Calculated properties

Calculations on the (010) surface of InGa2P3 (space group Imm2) (11.8 Å film) with DFT-r2SCAN yield a conduction band minimum below the vacuum level of 4.41 eV.

Calculations on a (11-20)-oriented ordered Hg0.8Zn0.2Te surface (space group R3m, #160) (thickness t = 4.5 Å) with DFT-HSE06 yield a conduction band minimum below the vacuum level of 3.45 eV.

With DFT-HSE06, we obtain for a (010)-oriented ordered Al0.75In0.25N surface (space group Cm, #8) (thickness t = 8.0 Å) a conduction band minimum below the vacuum level of 3.38 eV.

Calculations on a freestanding sheet of Cd2ZnCl6 (space group C2/m, #12) (1 ML) with PBE+D3(BJ) yield a conduction band minimum below the vacuum level of 3.86 eV.

Calculations on a sheet of BiSbI6 with DFT-PBE yield a conduction band minimum below the vacuum level of 4.03 eV.

With HSE06@PBE, we obtain for the (11-20) surface of GeSi3 (space group R3m) (9.7 Å film, hydrogen-capped) a conduction band minimum below the vacuum level of 3.31 eV.

Measurements on SnSe2 (P-3m1) find an electron affinity of 5.18 eV (n-type). Calculations on a sheet of 1T-SnSe2 (space group P-3m1) (1 layer) with HSE06@PBE yield a conduction band minimum below the vacuum level of 5.02 eV.

Calculations on a (11-20)-oriented CuPt-ordered InP0.5As0.5 surface (thickness t = 4.2 Å) with PW91 yield a conduction band minimum below the vacuum level of 3.58 eV.

With DFT (LDA), we obtain for a (100)-oriented ZrS2 surface (space group Pca21, #29) (thickness t = 6.4 Å) a conduction band minimum below the vacuum level of 3.51 eV.

With r2SCAN+D3(BJ), we obtain for a sheet of Pt4SeS7 (space group P3m1) (1 layer) (remark: doubtful) a conduction band minimum below the vacuum level of 4.67 eV.

Calculations on a (001)-oriented BiSeCl surface (space group Pnma, #62) (thickness t = 11.2 Å) with HSE06@PBE yield a conduction band minimum below the vacuum level of 3.97 eV.

With DFT (LDA), we obtain for a (010)-oriented ordered Si0.5Sn0.5 surface (space group Imm2, #44) (H-terminated 4.2 Å slab) a conduction band minimum below the vacuum level of 3.94 eV.

Experimentally, ZnTe (F-43m) has an electron affinity of 3.5 eV (approximate value). With HSE06@PBE, we obtain for a (11-20)-oriented wurtzite ZnTe surface (thickness t = 8.7 Å) a conduction band minimum below the vacuum level of 3.08 eV.

With DFT-PBE, we obtain for a (010)-oriented YAl3N4 surface (space group Cm, #8) (thickness t = 6.6 Å) a conduction band minimum below the vacuum level of 2.38 eV.

In experiments on InSe (layered, R3m), the electron affinity is 4.45 eV (few layers). With PBE+D3(BJ), we obtain for a freestanding sheet of gamma-InSe (3-layer slab) a conduction band minimum below the vacuum level of 4.69 eV.

With RPBE+D3, we obtain for a freestanding sheet of BiSbSe2Te (space group R3m, #160) (2-layer slab) a conduction band minimum below the vacuum level of 4.72 eV.

Calculations on the (10-10) surface of wurtzite AlP (space group P63mc) (13.4 Å film) with HSE06@PBE yield a conduction band minimum below the vacuum level of 3.61 eV.

Calculations on a (010)-oriented ordered Hf0.5Zr0.5O2 surface (space group P21/m, #11) (thickness t = 5.4 Å) with DFT (LDA) yield a conduction band minimum below the vacuum level of 2.96 eV.

Calculations on a freestanding sheet of LiCuHf2Se5 (space group Cmcm, #63) (2-layer slab) with DFT-HSE06 yield a conduction band minimum below the vacuum level of 4.08 eV.

Calculations on a sheet of WSSe (space group P-3m1) (4 layers) with HSE06@PBE yield a conduction band minimum below the vacuum level of 3.31 eV.

Calculations on a (110)-oriented CrTaO4 surface (space group I41md, #109) (thickness t = 9.3 Å) with DFT-PBE yield a conduction band minimum below the vacuum level of 5.13 eV.

Calculations on the (11-20) surface of Pb3Sn2S2Se3 (space group R-3m) (8.6 Å film) with DFT-PBE yield a conduction band minimum below the vacuum level of 3.53 eV.

Calculations on a (110)-oriented zincblende CuCl surface (thickness t = 7.5 Å) with DFT-PBEsol yield a conduction band minimum below the vacuum level of 3.88 eV.

Calculations on a (001)-oriented Y2HfO5 surface (space group Cmcm, #63) (thickness t = 16.3 Å) with DFT-PBE yield a conduction band minimum below the vacuum level of 1.28 eV.